{"formula": "chromite (FeCr₂O₄)", "case": "(001) biaxial strain, ε = -1%", "measured": "unstrained FeCr2O4 (Fd-3m): volume 10.50 Å³/atom (diffraction)", "xc": "GGA-PBEsol", "mean atomic volume [Å³ per atom]": 10}
{"formula": "TiTa2Nb2N5", "sg": "I4/mmm", "xc": "GGA-PBEsol", "mean atomic volume [Å³ per atom]": 10}